When rhombohedral ClCuFH (space group R3m) is calculated with SevenNet-l3i5+D3(BJ) (machine-learned potential), the atomic volume is 18 A^3/atom.
When the orthorhombic Si₅Sn(010) surface (space group Imm2) (slab thickness 5.9 Å, H-passivated) is calculated with HSE06@PBE, the E_vac − E_CBM is 2.9 eV.
When the (110) surface of Ca2ZnN2 (space group I4/mmm) (10.0 Å film) is calculated with HSE, the theoretical lowest direct bandgap is 1.991 eV. Measurements on bulk Ca2ZnN2 (crystalline Ca2ZnN2, I4/mmm) find a smallest direct gap of 1.9 eV (powder).
When neutral V_Nb in zeta-Nb₂O₅ (28-atom host supercell, O-rich regime) is calculated with SevenNet-0+D3(BJ) (machine-learned potential), the ΔE_f is 7.4 eV.
When a 2D sheet of rhombohedral Bi₂SSe₂ (space group R3̄m) (3L) is calculated with LDA, the theoretical lowest direct bandgap is 0.326 eV.
When monoclinic As₃BrCl₂Mn₂P₂ (space group Cm) is calculated with vdW-DF-cx (remark: doubtful: it includes the strain energy of another functional's geometry), the formation energy per atom is -0.3 eV/atom.
We ran GGA-PBEsol on the (101̄1) facet of akimotoite (MgO₃Si) (space group R3̄) (thickness t = 7.9 Å) (remark: doubtful: it includes the strain energy of another functional's geometry) and found that its surface energy γ is 1.8 J/m^2.
When the rock salt BrRb(110) surface (thickness t = 9.7 Å) is calculated with GGA-PBEsol, the theoretical lowest direct bandgap is 3.827 eV. Experimentally, bulk BrRb (NaCl structure, Fm-3m) has a band gap of 7.2 eV.